Calculated properties

indium gallium aluminum arsenide (In3Ga4AlAs8) (#6) ((010) plane strained biaxially by +2%) was studied in CAM-B3LYP, where its computed band gap equals 2.67 eV.
GeBi2Sb2Te7 (#164) was studied in HSE06, where its computed smallest direct gap equals 0.748 eV and its hole mass (harmonic mean over directions) equals 0.128 m_e.
Within PBEsol, MnCo3 intermetallic (#194) ((0001) plane strained biaxially by -2%) is found to have a density of states within about 0.2 eV of the Fermi level of 1.504 states/eV per atom, a spin polarisation near the Fermi level of 37.89 %, a largest spin moment on one atom of 0.537 μB, an energy relative to the unstrained cell of 15.83 meV/atom and a mean in-plane stress, positive in tension of -13.87 GPa. In the lab, unstrained Co0.75Mn0.25 (alloy, Fm-3m) shows an ordered moment of 0.6 μB (for Co, average moment).
AgSbS2 (#62) (at 3 gigapascals) was studied in r2SCAN, where its median energy of the optical transitions equals 3.828 eV.
Within HSE12, lead oxide (PbO2) (#225) is found to have a computed band gap of 0.00 eV. As measured, PbO2 (β, P42/mnm) has an optical gap of 1.7 eV.
Within r2SCAN+rVV10, vanadium iridium selenide (VIrSe4) (#12) (remark: doubtful: it includes the strain energy of another functional's geometry) is found to have an energy of formation of -0.52 eV/atom.
Within r2SCAN, Ag2SiS3 (#14) is found to have a lattice constant a of 6.628 Å, a lattice constant b of 6.648 Å, a lattice constant c of 13.23 Å, a density of 4.391 g/cm³, a mean distance to the nearest neighbour of 2.261 Å and a β of the conventional cell of 118.1 °. As measured, it has a density of 4.3988 g/cm³ (monoclinic, calculated from X-ray cell).
Within PBEsol, ordered Mg0.5Cd0.5Te (#38) (uniaxially strained by +2% along [010]) is found to have a computed band gap of 1.36 eV.
Within PBEsol, hafnium molybdenum nitride (Hf2Mo3N4) (#164) is found to have a density of states within about 0.2 eV of the Fermi level of 0.450 states/eV per atom.
Within r2SCAN, V6PtAl intermetallic (#200) is found to have a Poisson's ratio (Hill average) of 0.290, a longitudinal speed of sound in a polycrystal of 6.533 km/s, a transverse speed of sound in a polycrystal of 3.553 km/s and an elastic Debye temperature of 493.6 K.
silver palladium oxide (Ag2PdO2) (#71) ((010) plane strained biaxially by -1%) was studied in r2SCAN, where its energy relative to the unstrained cell equals 1.456 meV/atom and its mean in-plane stress, positive in tension equals -1.548 GPa.
Within HSE06, yttrium oxide (Y2O3) (#61) (in the In2O3 lattice) is found to have a computed smallest direct gap of 6.462 eV. In experiments on unstrained Y2O3 (cubic, Ia-3), the band gap is 5.6 eV.
Within SCAN+rVV10, La2Ni4ZnGa3 (P-4m2) is found to have a density of states within about 0.2 eV of the Fermi level of 0.784 states/eV per atom.
Within PBEsol, Ir5Ni2 intermetallic (#139) (at 2 gigapascals) is found to have a computed band gap of 0.00 eV.
Within r2SCAN, ScHfTaO6 (P-31c) is found to have a density of 7.644 g/cm³, a mean distance to the nearest neighbour of 2.022 Å, a lattice constant a of 5.267 Å, a lattice constant c of 9.050 Å and a mean distance from the Hf site to its 6 nearest neighbours of 2.072 Å.
Within MACE-MPA-0 (machine-learned potential), lead tantalum oxide (Pb2TaO4) (#139) is found to have a volume of 15.9 Å³/atom.
cubic PbZrO3 (Pm-3m) was studied in evGW0@r2SCAN, where its computed smallest direct gap equals 3.084 eV and its median energy of the optical transitions equals 6.585 eV.
titanium molybdenum lead carbide (TiMoPbC) (#186) was studied in PBEsol, where its density of states within about 0.2 eV of the Fermi level equals 0.406 states/eV per atom, its shear modulus (Hill average) equals 72.12 GPa, its Young's modulus (Hill average) equals 183.9 GPa, its elastic constant C11 equals 227.6 GPa, its elastic constant C12 equals 74.53 GPa and its elastic constant C13 equals 99.08 GPa.
CH4N2S (P21212) was studied in optB88-vdW, where its mean electron mass equals 1.27 m_e.
Within Stillinger-Weber (force field), Zn2Cd2Se3Te (#5) ((001) plane strained biaxially by +1%) is found to have a volume of 26.9 Å³/atom.
Within HSE06, AgIn4 intermetallic (#166) is found to have a density of states within about 0.2 eV of the Fermi level of 0.374 states/eV per atom.
Within PET-MAD-S 1.6 (machine-learned potential), In3Al3As5Sb (P3m1) is found to have an elastic constant C44 of 27.07 GPa, a Poisson's ratio (Hill average) of 0.286, a Vickers hardness (empirical estimate) of 4.467 GPa, a longitudinal speed of sound in a polycrystal of 4.534 km/s, a transverse speed of sound in a polycrystal of 2.481 km/s and an elastic Debye temperature of 276.1 K.
Within HSEsol+SOC, Ba2Si3O8 (#4) ((001) plane strained biaxially by +1.5%) (remark: doubtful) is found to have a hole mass (harmonic mean over directions) of 4.843 m_e.
potassium cadmium chloride (K2CdCl4) (#12) was studied in SevenNet-0+D3(BJ) (machine-learned potential), where its lowest optical phonon at the zone centre (negative if imaginary) equals 61.98 cm⁻¹.